Relaxed structures from a DFT study of Sc on Ti's site in Pb2ZrTiO6 (R3m)

They can include metastable forms and reference structures, such as a clean host or a free molecule. Learned potentials proposed many of the starting structures, and made any amorphous part.

A periodic cell (O36Pb12ScTi5Zr6, charge -1), relaxed in r2SCAN with forces of up to 0.18 eV/Å left:
60
Lattice="5.7339 -6.621 -4.7477 -2.867 8.2762 -4.7477 5.7339 6.621 4.7477" pbc="T T T"
O 3.108 0.071 -7.701
O 4.102 2.69 -7.7
Sc 2.877 1.66 -6.291
O 5.617 -1.674 -5.286
O 4.519 0.964 -5.278
O 2.643 3.436 -5.278
O 4.365 5.705 -5.298
O 7.225 5.923 -5.301
O 1.466 5.982 -5.252
Pb 5.748 3.271 -4.806
Pb 0.065 3.357 -4.805
Zr 5.717 -0.007 -3.867
Zr 8.611 4.935 -3.888
Zr 2.887 4.968 -3.869
O 7.177 -1.018 -2.86
O 0.176 1.754 -2.862
O 5.962 1.755 -2.874
O 4.295 3.925 -2.851
O 1.271 4.245 -2.859
O 3.021 6.751 -2.866
O 7.062 8.839 -2.918
O 4.106 9.225 -2.871
O 3.03 -3.217 -2.849
O 4.117 -0.726 -2.844
O 7.007 4.255 -2.835
O 1.391 8.899 -2.843
Pb 8.566 1.638 -2.467
Pb 2.844 1.692 -2.459
Pb 5.784 6.658 -2.453
Pb 5.78 -3.318 -2.443
Pb 0.013 6.623 -2.444
Ti 2.878 -1.653 -1.494
Ti 8.61 -1.649 -1.505
Ti -0.012 3.312 -1.496
Ti 5.732 3.329 -1.5
Ti 2.874 8.265 -1.503
O 2.667 0 -0.564
O 8.413 0.017 -0.585
O 4.39 2.312 -0.584
O 1.525 2.625 -0.597
O 7.233 2.63 -0.558
O 4.367 7.569 -0.562
O 2.689 9.913 -0.551
O 4.382 12.245 -0.58
O 10.133 2.353 -0.535
O 5.54 4.908 -0.511
O 7.187 7.181 -0.526
O 1.571 7.295 -0.524
Pb 5.741 -0.007 -0.056
Pb 2.846 5 -0.058
Pb 8.555 5.003 -0.055
Zr 2.895 1.678 0.853
Zr 8.584 1.679 0.857
Zr 5.724 6.632 0.875
O 3.014 3.417 1.878
O 7.135 5.568 1.89
O 4.109 5.894 1.893
O 4.308 10.569 1.901
Pb 5.765 3.34 2.289
Pb 5.749 6.626 4.67

A periodic cell (O36Pb12ScTi5Zr6, charge +1), relaxed in r2SCAN with forces of up to 0.19 eV/Å left:
60
Lattice="5.7339 -6.621 -4.7477 -2.867 8.2762 -4.7477 5.7339 6.621 4.7477" pbc="T T T"
O 4.024 2.771 -7.802
O 3.077 0.114 -7.735
Sc 2.839 1.805 -6.521
O 5.631 -1.669 -5.269
O 2.565 3.472 -5.316
O 4.309 5.749 -5.277
O 7.133 5.842 -5.252
O 1.391 6.02 -5.168
O 4.226 0.948 -5.141
O 2.795 0.624 -4.823
Pb 5.863 3.331 -4.799
Zr 2.852 4.916 -3.908
Zr 8.627 4.967 -3.875
Zr 5.751 -0.018 -3.82
O 0.31 1.73 -2.971
O 7.204 -0.99 -2.875
O 7.047 4.152 -2.896
O 2.992 6.747 -2.859
O 1.367 8.916 -2.86
O 4.018 9.248 -2.881
O 4.195 -0.803 -2.791
O 5.884 1.759 -2.812
O 4.352 4.083 -2.819
O 1.236 4.319 -2.827
O 6.812 8.746 -2.66
Pb 0.13 6.548 -2.561
Pb 5.549 6.48 -2.626
Pb 5.746 -3.233 -2.499
Pb 2.77 1.601 -2.52
Pb 8.527 1.694 -2.427
Ti 2.877 -1.669 -1.53
Ti 8.587 -1.679 -1.476
Ti -0.035 3.323 -1.502
Ti 5.728 3.317 -1.495
Ti 2.861 8.265 -1.511
O 2.619 0.036 -0.583
O 1.52 2.717 -0.584
O 5.822 5.079 -0.604
O 1.399 7.397 -0.565
O 4.398 7.584 -0.581
O 2.687 9.923 -0.576
O 4.315 12.31 -0.604
O 8.384 -0.007 -0.539
O 10.146 2.309 -0.524
O 4.412 2.508 -0.459
O 7.226 2.598 -0.546
Pb 5.708 -0.023 -0.087
Pb 2.707 4.846 -0.135
Pb 8.549 4.813 -0.075
Pb 5.745 9.965 -0.126
Zr 2.888 1.686 0.834
Zr 8.58 1.593 0.883
Zr 5.586 6.54 0.909
O 7.183 5.659 1.84
O 2.959 3.437 1.881
O 8.745 3.358 1.942
O 4.301 10.545 1.915
O 4.164 5.881 2.007
Pb 5.74 3.23 2.272
Pb 5.869 6.521 4.503

A periodic cell (O36Pb12ScTi5Zr6, charge +3), relaxed in r2SCAN with forces of up to 0.12 eV/Å left:
60
Lattice="5.7339 -6.621 -4.7477 -2.867 8.2762 -4.7477 5.7339 6.621 4.7477" pbc="T T T"
O 3.208 0.107 -7.776
O 4.095 2.758 -7.563
Sc 2.959 1.493 -6.324
O 1.553 3.184 -6.014
O 5.697 -1.696 -5.302
O 4.585 0.954 -5.286
O 4.431 5.541 -5.272
O 1.634 5.974 -5.298
O 7.334 5.964 -5.335
Pb 5.759 3.307 -4.86
Pb 2.996 -1.646 -4.84
Zr 5.802 0.041 -3.855
Zr 8.515 4.947 -3.89
Zr 2.932 5.173 -3.83
O 1.29 4.058 -3.179
O 3.032 -3.159 -2.92
O 4.208 3.837 -2.939
O 4.07 9.263 -2.891
O 4.147 -0.723 -2.816
O 5.936 1.749 -2.789
O 6.951 4.308 -2.806
O 1.392 8.845 -2.757
O 7.147 -1.014 -2.719
Pb 5.841 -3.179 -2.593
Pb 8.659 1.529 -2.578
O 3.144 6.665 -2.615
Pb 2.913 1.758 -2.488
Pb 0.002 6.607 -2.527
O 6.979 9.063 -2.5
Pb 5.728 6.697 -2.382
Ti 3.005 -1.693 -1.515
Ti 8.647 -1.648 -1.49
Ti 5.716 3.349 -1.537
Ti 2.818 8.363 -1.503
Ti -0.008 3.249 -1.432
O 4.374 2.286 -0.566
O 1.525 2.528 -0.598
O 5.391 5.001 -0.574
O 8.492 -0.017 -0.467
O 10.158 2.359 -0.473
O 7.161 2.681 -0.5
O 7.326 7.035 -0.453
O 4.608 8.004 -0.512
O 2.641 9.945 -0.503
O 4.631 11.86 -0.518
O 2.653 -0.173 -0.387
O 1.733 7.329 -0.353
Pb 0.207 0.024 -0.255
Pb 5.739 0.18 -0.204
Pb 2.892 4.968 -0.062
Pb 5.514 9.918 0.148
Zr 8.493 1.744 0.796
Zr 2.88 1.657 0.915
Zr 5.837 6.572 0.904
O 3.036 3.413 1.899
O 4.074 5.932 1.855
O 5.825 8.354 1.91
O 4.287 10.538 1.91
O 7.055 5.557 2.134
Pb 5.824 3.329 2.251

A periodic cell (O36Pb12ScTi5Zr6, charge +2, atomic moments summing to 0.9 μB), relaxed in r2SCAN with forces of up to 0.24 eV/Å left:
60
Lattice="5.7339 -6.621 -4.7477 -2.867 8.2762 -4.7477 5.7339 6.621 4.7477" pbc="T T T"
O 3.168 0.123 -7.768
O 4.112 2.736 -7.606
Sc 2.978 1.49 -6.325
O 1.7 3.226 -6.158
O 5.704 -1.679 -5.277
O 4.571 0.962 -5.255
O 4.384 5.516 -5.317
O 1.56 5.906 -5.281
O 7.271 5.89 -5.315
Pb 2.937 -1.614 -4.785
Pb 5.795 3.325 -4.83
Zr 8.555 4.958 -3.867
Zr 5.786 0.038 -3.823
Zr 2.898 5.123 -3.84
O 4.235 3.834 -2.963
O 1.327 4.068 -3.022
O 2.997 -3.178 -2.888
O 4.12 9.239 -2.855
O 4.162 -0.741 -2.815
O 5.967 1.768 -2.817
O 6.961 4.306 -2.807
O 1.438 8.876 -2.8
O 7.185 -0.991 -2.745
O 3.097 6.685 -2.728
Pb 5.84 -3.164 -2.61
O 7.051 9.053 -2.588
Pb 8.704 1.528 -2.52
Pb 2.887 1.76 -2.463
Pb 0.049 6.592 -2.432
Pb 5.735 6.639 -2.381
Ti 2.947 -1.693 -1.483
Ti 8.64 -1.67 -1.472
Ti -0.002 3.289 -1.467
Ti 5.732 3.327 -1.538
Ti 2.869 8.318 -1.468
O 4.378 2.285 -0.588
O 1.512 2.535 -0.587
O 5.432 4.958 -0.569
O 2.671 -0.093 -0.451
O 8.505 -0.027 -0.459
O 10.153 2.376 -0.473
O 7.166 2.647 -0.5
O 7.276 7.11 -0.47
O 4.475 7.715 -0.529
O 2.743 9.909 -0.471
O 4.477 12.109 -0.545
O 1.65 7.318 -0.439
Pb 0.215 0.047 -0.217
Pb 5.719 0.144 -0.107
Pb 2.896 4.973 -0.049
Pb 5.534 9.954 0.062
Zr 8.507 1.744 0.787
Zr 2.905 1.673 0.916
Zr 5.793 6.595 0.888
O 3.023 3.436 1.875
O 4.096 5.902 1.896
O 5.762 8.333 1.947
O 7.109 5.57 2.024
O 4.297 10.621 1.966
Pb 5.821 3.366 2.278

A periodic cell (O36Pb12ScTi5Zr6, charge +3), relaxed in r2SCAN with forces of up to 0.23 eV/Å left:
60
Lattice="5.7339 -6.621 -4.7477 -2.867 8.2762 -4.7477 5.7339 6.621 4.7477" pbc="T T T"
O 3.646 0.103 -7.729
O 3.828 3.195 -7.663
Pb 2.83 5.033 -6.97
Sc 2.85 1.691 -6.316
O 5.421 -1.616 -5.4
O 1.626 6.096 -5.383
O 4.591 1.042 -5.336
O 4.382 5.571 -5.32
O 2.537 3.462 -5.237
O 7.244 6.046 -5.179
Pb 0.037 3.364 -4.91
Pb 5.791 3.301 -4.838
Zr 8.676 4.918 -3.932
Zr 5.683 -0.013 -3.836
Zr 2.92 5.032 -3.816
O 7.079 8.604 -3.029
O 3.568 -3.353 -2.877
O 6.886 -1.462 -2.896
O 4.033 -0.632 -2.898
O 0.322 1.801 -2.889
O 1.047 4.741 -2.918
O 3.111 6.818 -2.87
O 5.961 1.715 -2.809
O 4.238 3.957 -2.754
O 7.067 4.326 -2.789
O 0.957 8.535 -2.825
O 4.069 9.304 -2.818
Pb 2.902 1.695 -2.511
Pb 8.589 1.67 -2.54
Pb 5.792 6.513 -2.503
Pb 0.03 6.618 -2.241
Ti 8.687 -1.691 -1.503
Ti 2.836 -1.561 -1.52
Ti -0.063 3.26 -1.535
Ti 2.956 8.223 -1.467
Ti 5.747 3.31 -1.441
O 4.486 12.163 -0.651
O 2.597 0.013 -0.586
O 8.305 -0.028 -0.62
O 10.167 2.249 -0.607
O 1.554 2.744 -0.648
O 2.594 9.908 -0.567
O 4.413 2.298 -0.468
O 7.257 2.664 -0.467
O 5.521 4.9 -0.461
O 1.575 7.146 -0.543
O 7.231 7.15 -0.548
O 4.347 7.609 -0.474
Pb 8.579 4.95 -0.172
Pb 5.712 0.014 -0.134
Pb 2.892 4.951 -0.122
Zr 8.604 1.557 0.835
Zr 2.792 1.73 0.832
Zr 5.784 6.621 0.861
O 4.248 10.42 1.848
O 7.146 5.455 1.88
O 4.048 5.943 1.917
O 3.217 3.345 1.957
Pb 5.768 3.289 2.159
Pb 5.688 6.609 4.541

A periodic cell (O36Pb12ScTi5Zr6, charge +3), relaxed in HSE06 with forces of up to 0.14 eV/Å left:
60
Lattice="5.7339 -6.621 -4.7477 -2.867 8.2762 -4.7477 5.7339 6.621 4.7477" pbc="T T T"
O 3.183 0.097 -7.779
O 4.112 2.714 -7.588
Sc 2.949 1.479 -6.34
O 1.54 3.142 -6.022
O 5.713 -1.714 -5.314
O 4.567 0.913 -5.293
O 4.428 5.579 -5.274
O 1.639 5.978 -5.321
O 7.323 5.95 -5.341
Pb 2.992 -1.634 -4.795
Pb 5.752 3.309 -4.807
Zr 8.518 4.933 -3.887
Zr 5.791 0.043 -3.849
Zr 2.935 5.19 -3.828
O 1.315 4.052 -3.227
O 3.013 -3.169 -2.932
O 4.21 3.866 -2.939
O 4.068 9.27 -2.919
O 4.166 -0.761 -2.831
O 5.896 1.747 -2.803
O 6.96 4.274 -2.824
O 1.402 8.869 -2.779
O 7.162 -1.002 -2.745
Pb 5.861 -3.147 -2.567
Pb 8.666 1.499 -2.559
O 3.119 6.684 -2.627
Pb 2.924 1.805 -2.47
Pb -0.004 6.604 -2.483
O 6.982 9.067 -2.501
Pb 5.723 6.686 -2.346
Ti 3.022 -1.701 -1.496
Ti 8.652 -1.637 -1.466
Ti 5.729 3.347 -1.514
Ti 2.797 8.379 -1.496
Ti -0.024 3.24 -1.418
O 4.371 2.309 -0.569
O 1.506 2.511 -0.606
O 5.419 4.985 -0.571
O 8.514 -0.019 -0.49
O 10.153 2.378 -0.483
O 7.148 2.646 -0.519
O 7.307 7.044 -0.462
O 4.6 8.048 -0.517
O 2.625 9.959 -0.534
O 4.651 11.845 -0.525
O 2.667 -0.186 -0.408
O 1.715 7.365 -0.373
Pb 0.236 0.018 -0.239
Pb 5.733 0.206 -0.16
Pb 2.901 4.958 -0.015
Pb 5.531 9.918 0.159
Zr 8.494 1.742 0.801
Zr 2.876 1.667 0.926
Zr 5.855 6.578 0.924
O 4.09 5.925 1.846
O 3 3.413 1.892
O 5.827 8.356 1.905
O 4.29 10.528 1.883
O 7.067 5.563 2.12
Pb 5.823 3.34 2.269

A periodic cell (O36Pb12ScTi5Zr6, charge +1), relaxed in HSE06 with forces of up to 0.18 eV/Å left:
60
Lattice="5.7339 -6.621 -4.7477 -2.867 8.2762 -4.7477 5.7339 6.621 4.7477" pbc="T T T"
O 4.109 2.645 -7.817
Sc 2.87 1.802 -6.519
O 5.731 -1.66 -5.285
O 2.743 3.479 -5.32
O 7.064 5.749 -5.274
O 4.246 5.85 -5.299
O 4.208 0.861 -5.172
O 1.339 5.932 -5.2
O 2.813 0.635 -4.848
Pb 0.001 3.339 -4.781
Pb 5.845 3.339 -4.758
Zr 2.865 4.918 -3.907
Zr 8.624 4.963 -3.868
Zr 5.729 -0.006 -3.799
O 0.24 1.73 -3.014
O 8.662 6.724 -2.998
O 7.209 -0.895 -2.858
O 7.11 4.055 -2.906
O 2.894 6.742 -2.858
O 1.418 8.995 -2.85
O 4.069 9.169 -2.916
O 4.197 -0.869 -2.821
O 5.78 1.759 -2.81
O 4.429 4.191 -2.842
O 1.283 4.269 -2.839
O 6.884 8.881 -2.653
Pb 5.513 6.5 -2.586
Pb 5.888 -3.252 -2.463
Pb 2.69 1.542 -2.523
Pb 0.211 6.504 -2.525
Pb 8.474 1.715 -2.398
Ti 2.914 -1.682 -1.537
Ti 8.601 -1.659 -1.457
Ti -0.04 3.328 -1.467
Ti 5.707 3.313 -1.494
Ti 2.853 8.274 -1.495
O 2.693 0.033 -0.597
O 10.082 2.411 -0.553
O 7.172 2.549 -0.575
O 1.466 2.64 -0.606
O 5.885 5.095 -0.626
O 1.388 7.457 -0.563
O 4.376 7.528 -0.61
O 2.815 9.922 -0.599
O 4.231 12.44 -0.614
O 8.467 0 -0.547
O 4.365 2.609 -0.475
Pb 0.204 -0.151 -0.216
Pb 2.659 4.825 -0.077
Pb 5.758 -0.019 -0.03
Pb 8.5 4.842 -0.034
Zr 2.919 1.674 0.83
Zr 8.606 1.606 0.891
Zr 5.553 6.517 0.917
O 7.183 5.758 1.828
O 2.75 3.423 1.874
O 8.539 3.38 1.933
O 4.362 10.626 1.881
O 4.165 5.758 1.976
Pb 5.847 3.213 2.296

A periodic cell (O36Pb12ScTi5Zr6, charge -1), relaxed in HSE06 with forces of up to 0.12 eV/Å left:
60
Lattice="5.7339 -6.621 -4.7477 -2.867 8.2762 -4.7477 5.7339 6.621 4.7477" pbc="T T T"
O 4.178 2.549 -7.708
Pb 2.928 4.947 -7.134
Sc 2.878 1.659 -6.287
O 5.738 -1.679 -5.306
O 4.458 0.823 -5.298
O 2.794 3.455 -5.297
O 4.314 5.813 -5.312
O 7.18 5.834 -5.339
O 1.42 5.883 -5.282
Pb 0.061 3.344 -4.735
Pb 5.74 3.269 -4.741
Pb 2.877 8.264 -4.739
Zr 5.709 -0.013 -3.855
Zr 8.607 4.928 -3.889
Zr 2.892 4.969 -3.853
O 8.672 6.688 -2.959
O 7.247 -0.906 -2.877
O 4.17 -0.835 -2.862
O 5.839 1.749 -2.893
O 4.364 4.026 -2.869
O 1.337 4.137 -2.877
O 7.054 4.135 -2.873
O 2.911 6.753 -2.881
O 1.465 8.996 -2.873
O 7.144 8.97 -2.93
O 4.178 9.109 -2.893
Pb 8.545 1.622 -2.428
Pb 2.833 1.69 -2.396
Pb 0.015 6.627 -2.385
Pb 5.797 6.696 -2.407
Ti 2.885 -1.655 -1.48
Ti 8.609 -1.648 -1.496
Ti -0.021 3.314 -1.483
Ti 5.728 3.339 -1.492
Ti 2.873 8.258 -1.494
O 2.781 0.007 -0.597
O 8.541 0.019 -0.604
O 4.325 2.42 -0.606
O 1.463 2.523 -0.617
O 7.184 2.525 -0.594
O 10.069 2.452 -0.571
O 1.508 7.39 -0.555
O 4.302 7.473 -0.578
O 2.807 9.924 -0.589
O 4.32 12.353 -0.597
O 5.666 4.915 -0.543
O 7.106 7.302 -0.538
Pb 2.838 5 0.004
Pb 8.555 5.019 0.014
Zr 2.892 1.673 0.855
Zr 8.583 1.686 0.858
Zr 5.718 6.636 0.884
O 2.878 3.415 1.867
O 8.632 3.419 1.875
O 7.189 5.677 1.875
O 4.164 5.779 1.872
O 5.79 8.38 1.87
O 4.378 10.676 1.875
Pb 5.776 3.343 2.337
Pb 5.744 6.62 4.721

A periodic cell (O36Pb12ScTi5Zr6, net moment 1 μB), relaxed in HSE06 with forces of up to 0.12 eV/Å left:
60
Lattice="5.7339 -6.621 -4.7477 -2.867 8.2762 -4.7477 5.7339 6.621 4.7477" pbc="T T T"
O 3.284 0.049 -7.698
O 4.058 2.72 -7.719
Sc 2.867 1.677 -6.316
O 5.573 -1.656 -5.322
O 4.557 0.947 -5.347
O 2.661 3.434 -5.251
O 4.355 5.741 -5.31
O 7.212 5.931 -5.28
O 1.461 5.991 -5.295
Pb 5.764 3.289 -4.774
Pb 0.074 3.392 -4.796
Zr 8.628 4.91 -3.893
Zr 2.915 4.995 -3.876
Zr 5.722 -0.011 -3.846
O 7.194 -0.994 -2.876
O 4.123 -0.733 -2.871
O 0.224 1.803 -2.882
O 5.914 1.764 -2.895
O 1.176 4.46 -2.88
O 3.078 6.77 -2.887
O 1.269 8.753 -2.869
O 7.07 8.822 -2.935
O 4.063 9.239 -2.878
O 4.292 3.984 -2.827
O 7.026 4.257 -2.842
Pb 8.537 1.633 -2.456
Pb 5.773 -3.299 -2.431
Pb 2.863 1.646 -2.427
Pb 5.769 6.61 -2.439
Pb 0.041 6.624 -2.312
Ti 2.875 -1.653 -1.489
Ti 8.624 -1.639 -1.488
Ti -0.053 3.295 -1.487
Ti 5.721 3.332 -1.47
Ti 2.913 8.245 -1.495
O 2.671 0.017 -0.612
O 8.445 0.01 -0.591
O 4.379 2.344 -0.562
O 1.505 2.642 -0.631
O 7.216 2.594 -0.575
O 7.181 7.203 -0.552
O 1.563 7.254 -0.58
O 4.338 7.555 -0.552
O 2.679 9.894 -0.571
O 4.378 12.256 -0.606
O 10.122 2.377 -0.541
O 5.582 4.904 -0.512
Pb 5.714 -0.018 -0.035
Pb 2.875 4.991 -0.016
Pb 8.551 4.988 -0.031
Zr 2.846 1.679 0.856
Zr 8.562 1.657 0.871
Zr 5.753 6.661 0.879
O 3.008 3.392 1.891
O 8.733 3.389 1.882
O 7.143 5.592 1.879
O 4.155 5.87 1.893
O 4.279 10.508 1.877
Pb 5.781 3.384 2.284
Pb 5.743 6.614 4.68

A periodic cell (O36Pb12ScTi5Zr6, charge +2, net moment 1 μB), relaxed in HSE06 with forces of up to 0.19 eV/Å left:
60
Lattice="5.7339 -6.621 -4.7477 -2.867 8.2762 -4.7477 5.7339 6.621 4.7477" pbc="T T T"
O 4.141 2.633 -7.638
Sc 2.958 1.468 -6.345
O 1.707 3.2 -6.153
O 5.759 -1.703 -5.296
O 4.519 0.873 -5.279
O 4.367 5.583 -5.319
O 7.236 5.837 -5.335
O 1.55 5.896 -5.3
Pb 5.81 3.332 -4.767
Pb 2.923 -1.593 -4.73
Zr 8.565 4.948 -3.872
Zr 5.776 0.054 -3.824
Zr 2.91 5.157 -3.831
O 1.36 4.043 -3.072
O 4.246 3.892 -2.963
O 8.786 6.729 -3.036
O 4.146 9.199 -2.874
O 7.198 -0.957 -2.765
O 4.202 -0.822 -2.841
O 5.879 1.767 -2.826
O 6.982 4.234 -2.832
O 1.462 8.93 -2.823
O 3.017 6.712 -2.737
Pb 5.855 -3.085 -2.573
O 7.073 9.118 -2.571
Pb 8.734 1.502 -2.495
Pb 2.906 1.823 -2.445
Pb 0.086 6.625 -2.382
Pb 5.728 6.64 -2.332
Ti 2.955 -1.69 -1.468
Ti 5.747 3.322 -1.511
Ti 8.648 -1.657 -1.45
Ti -0.013 3.274 -1.431
Ti 2.871 8.326 -1.447
O 4.349 2.336 -0.588
O 1.497 2.503 -0.612
O 5.486 4.936 -0.573
O 4.46 12.154 -0.553
O 2.709 -0.1 -0.48
O 8.553 -0.03 -0.484
O 10.133 2.4 -0.5
O 7.148 2.582 -0.518
O 7.234 7.12 -0.496
O 1.593 7.377 -0.469
O 4.43 7.666 -0.537
O 2.753 9.919 -0.502
Pb 0.282 0.028 -0.193
Pb 5.718 0.174 -0.055
Pb 2.902 4.977 0.005
Pb 5.585 9.963 0.114
Zr 8.508 1.744 0.81
Zr 2.898 1.675 0.921
Zr 5.791 6.604 0.895
O 2.953 3.434 1.858
O 8.694 3.424 1.854
O 4.116 5.865 1.898
O 5.743 8.344 1.913
O 4.334 10.627 1.927
O 7.137 5.589 1.985
Pb 5.848 3.367 2.312

A periodic cell (O36Pb12ScTi5Zr6, charge +3), relaxed in HSE06 with forces of up to 0.15 eV/Å left:
60
Lattice="5.7339 -6.621 -4.7477 -2.867 8.2762 -4.7477 5.7339 6.621 4.7477" pbc="T T T"
O 3.654 0.087 -7.73
O 3.817 3.227 -7.661
Pb 2.831 5.04 -6.963
Sc 2.848 1.702 -6.313
O 5.42 -1.615 -5.429
O 1.638 6.107 -5.418
O 4.577 1.019 -5.348
O 4.381 5.592 -5.325
O 2.545 3.476 -5.244
O 7.239 6.032 -5.191
Pb 0.04 3.381 -4.893
Pb 5.799 3.29 -4.785
Zr 8.696 4.909 -3.927
Zr 5.669 -0.02 -3.835
Zr 2.922 5.051 -3.814
O 7.093 8.593 -3.042
O 3.6 -3.389 -2.889
O 6.842 -1.482 -2.91
O 4.014 -0.632 -2.924
O 0.306 1.801 -2.901
O 1.049 4.787 -2.938
O 3.111 6.838 -2.883
O 5.94 1.706 -2.813
O 4.239 3.981 -2.758
O 7.089 4.314 -2.808
O 0.887 8.521 -2.836
O 4.094 9.299 -2.821
Pb 2.907 1.704 -2.48
Pb 8.591 1.678 -2.52
Pb 5.794 6.502 -2.478
Pb 0.024 6.617 -2.233
Ti 8.7 -1.699 -1.482
Ti 2.841 -1.541 -1.509
Ti -0.073 3.257 -1.525
Ti 5.741 3.303 -1.411
Ti 2.969 8.206 -1.444
O 1.533 2.727 -0.667
O 4.489 12.182 -0.676
O 2.608 0.013 -0.607
O 8.338 -0.041 -0.626
O 10.158 2.261 -0.633
O 1.571 7.157 -0.553
O 7.218 7.166 -0.559
O 2.62 9.895 -0.576
O 4.396 2.322 -0.469
O 7.238 2.641 -0.471
O 5.55 4.888 -0.468
O 4.331 7.583 -0.478
Pb 5.732 0.011 -0.107
Pb 2.895 4.952 -0.087
Pb 8.581 4.958 -0.138
Zr 8.616 1.554 0.847
Zr 2.774 1.736 0.845
Zr 5.789 6.626 0.875
O 4.259 10.418 1.827
O 3.211 3.342 1.946
O 7.149 5.467 1.87
O 4.056 5.922 1.909
Pb 5.775 3.285 2.191
Pb 5.68 6.604 4.553

A periodic cell (O36Pb12ScTi5Zr6, charge +3), relaxed in DD-RSH-CAM with forces of up to 0.15 eV/Å left:
60
Lattice="5.7339 -6.621 -4.7477 -2.867 8.2762 -4.7477 5.7339 6.621 4.7477" pbc="T T T"
O 3.144 0.068 -7.783
O 4.119 2.636 -7.625
Sc 2.929 1.46 -6.346
O 1.527 3.117 -6.053
O 5.73 -1.728 -5.347
O 4.53 0.844 -5.309
O 4.42 5.618 -5.274
O 7.297 5.913 -5.335
O 1.643 5.952 -5.338
Pb 2.998 -1.621 -4.759
Pb 5.765 3.327 -4.758
Zr 8.526 4.921 -3.877
Zr 5.784 0.065 -3.842
Zr 2.94 5.224 -3.821
O 1.35 4.019 -3.278
O 4.22 3.917 -2.929
O 4.087 9.268 -2.918
O 7.18 -0.978 -2.761
O 4.197 -0.828 -2.847
O 5.835 1.764 -2.82
O 6.962 4.237 -2.837
O 1.441 8.922 -2.8
O 3.084 6.723 -2.634
Pb 5.88 -3.075 -2.525
Pb 8.698 1.467 -2.521
Pb 2.923 1.875 -2.464
O 6.981 9.066 -2.519
Pb -0.01 6.588 -2.423
Pb 5.719 6.693 -2.302
Ti 3.025 -1.713 -1.491
Ti 5.734 3.353 -1.502
Ti 2.795 8.384 -1.499
Ti 8.664 -1.638 -1.442
Ti -0.039 3.221 -1.425
O 4.343 2.341 -0.576
O 1.495 2.487 -0.622
O 5.451 4.978 -0.567
O 8.534 -0.013 -0.508
O 10.129 2.392 -0.506
O 7.126 2.601 -0.526
O 7.264 7.052 -0.471
O 4.586 8.06 -0.521
O 2.642 9.972 -0.541
O 4.649 11.844 -0.541
O 2.688 -0.195 -0.428
O 1.66 7.409 -0.406
Pb 0.295 0.012 -0.206
Pb 5.723 0.259 -0.116
Pb 2.897 4.956 0.025
Pb 5.55 9.916 0.144
Zr 8.503 1.75 0.805
Zr 2.87 1.673 0.932
Zr 5.863 6.571 0.948
O 8.722 3.44 1.814
O 2.957 3.423 1.881
O 4.096 5.905 1.854
O 5.802 8.355 1.901
O 4.337 10.534 1.856
O 7.108 5.564 2.093
Pb 5.84 3.324 2.305

A periodic cell (O36Pb12ScTi5Zr6, charge +1), relaxed in DD-RSH-CAM with forces of up to 0.12 eV/Å left:
60
Lattice="5.7339 -6.621 -4.7477 -2.867 8.2762 -4.7477 5.7339 6.621 4.7477" pbc="T T T"
O 4.179 2.569 -7.816
Sc 2.899 1.813 -6.516
O 5.753 -1.656 -5.302
O 2.844 3.483 -5.32
O 7.047 5.741 -5.273
O 4.235 5.89 -5.293
O 4.249 0.847 -5.199
O 1.334 5.89 -5.228
O 2.859 0.64 -4.86
Pb 5.832 3.34 -4.755
Pb 2.931 8.243 -4.76
Zr 2.853 4.912 -3.911
Zr 8.603 4.982 -3.868
Zr 5.722 -0.006 -3.787
O 8.635 6.724 -2.992
O 7.208 -0.889 -2.863
O 7.113 4.044 -2.907
O 1.286 4.234 -2.859
O 4.45 4.237 -2.85
O 2.883 6.737 -2.859
O 1.468 9.023 -2.855
O 4.115 9.124 -2.908
O 4.195 -0.887 -2.827
O 5.745 1.771 -2.823
O 7.01 8.992 -2.753
Pb 2.646 1.492 -2.516
Pb 0.203 6.498 -2.487
Pb 5.489 6.464 -2.549
Pb 5.901 -3.255 -2.437
Pb 8.466 1.729 -2.376
Pb 2.992 11.481 -2.429
Ti 2.909 -1.685 -1.525
Ti 8.597 -1.649 -1.452
Ti -0.045 3.326 -1.467
Ti 5.691 3.302 -1.494
Ti 2.849 8.273 -1.494
O 2.723 0.023 -0.603
O 8.479 0.008 -0.56
O 7.142 2.535 -0.593
O 10.045 2.458 -0.586
O 1.427 2.615 -0.597
O 5.869 5.086 -0.613
O 1.39 7.475 -0.565
O 4.35 7.495 -0.601
O 2.852 9.923 -0.601
O 4.224 12.459 -0.616
O 4.346 2.62 -0.489
Pb 0.198 -0.137 -0.172
Pb 2.635 4.805 -0.058
Pb 8.469 4.859 -0.025
Pb 5.689 9.953 0.011
Zr 2.942 1.665 0.834
Zr 8.603 1.624 0.888
Zr 5.518 6.51 0.924
O 5.913 8.346 1.747
O 7.195 5.82 1.807
O 2.721 3.409 1.872
O 8.479 3.405 1.917
O 4.376 10.659 1.852
O 4.16 5.72 1.982
